Relaxed structures from a DFT study of 2H-WS2 (P63/mmc) with I on 2.08% of the S sites (7.7×10²⁰ cm⁻³); bulk layered crystal, periodic array of neutral dopants, at the undoped r2SCAN+rVV10 lattice

They can include metastable forms, forms that only their symmetry keeps from distorting, and reference structures, such as a clean host or a free molecule. Many lattices were held, and may come from another functional.

A doped cell (1 I, 47 S and 24 W atoms), relaxed in r2SCAN+rVV10 on the undoped crystal's lattice:
72
Lattice="0 -10.9829 0 -9.5115 -5.4914 0 0 0 -12.4942" pbc="T T T"
S -7.925 -15.556 -10.966
S -6.339 -12.816 -10.966
S -3.173 -12.812 -10.969
S -7.925 -10.069 -10.971
S -4.753 -10.068 -10.966
S -1.586 -10.065 -10.966
S -6.338 -7.32 -10.969
S -3.173 -7.324 -10.966
S 0 -7.325 -10.969
S -4.759 -4.577 -10.966
S -1.587 -4.577 -10.971
S 0 -1.829 -10.971
W -7.926 -11.903 -9.405
W -4.756 -11.898 -9.397
W -1.59 -11.896 -9.405
W -3.17 -9.152 -9.397
W 0 -9.153 -9.397
W -6.337 -9.15 -9.405
W -7.922 -6.404 -9.405
W -4.755 -6.406 -9.397
W -1.585 -6.412 -9.405
W -6.341 -3.661 -9.397
W -3.175 -3.658 -9.405
W 0 -3.661 -9.406
S -7.915 -10.074 -7.85
S -1.597 -4.583 -7.85
S 0 -1.817 -7.85
S -6.342 -12.814 -7.83
S -4.756 -10.066 -7.83
S -1.586 -10.068 -7.83
S -6.341 -7.322 -7.831
S -3.169 -7.323 -7.83
S 0 -7.321 -7.831
S -7.925 -4.577 -7.83
S -4.756 -4.575 -7.83
S -3.17 -1.831 -7.831
I 0 -3.661 -5.111
S -7.901 -11.932 -4.663
S -1.602 -11.86 -4.663
S -6.299 -9.157 -4.663
S -3.17 -9.152 -4.652
S -7.909 -6.368 -4.663
S -1.61 -6.441 -4.663
S -6.341 -3.661 -4.652
S -3.212 -3.665 -4.663
S -4.747 -11.903 -4.649
S 0 -9.142 -4.649
S -4.765 -6.412 -4.649
W -7.923 -15.551 -3.081
W -6.335 -12.82 -3.081
W -7.874 -10.098 -3.101
W -4.747 -10.069 -3.081
W -1.588 -10.06 -3.081
W -6.354 -7.329 -3.09
W -3.176 -7.328 -3.081
W 0 -7.307 -3.09
W -4.764 -4.578 -3.081
W -1.637 -4.606 -3.101
W -3.157 -1.838 -3.09
W 0 -1.771 -3.101
S 0 -3.661 -1.609
S -7.919 -11.895 -1.517
S -4.743 -11.905 -1.518
S -6.34 -9.16 -1.517
S -3.17 -9.152 -1.508
S 0 -9.138 -1.518
S -7.932 -6.402 -1.517
S -4.768 -6.414 -1.518
S -1.592 -6.404 -1.517
S -6.341 -3.661 -1.508
S -3.171 -3.668 -1.517
S -1.579 -0.911 -1.517
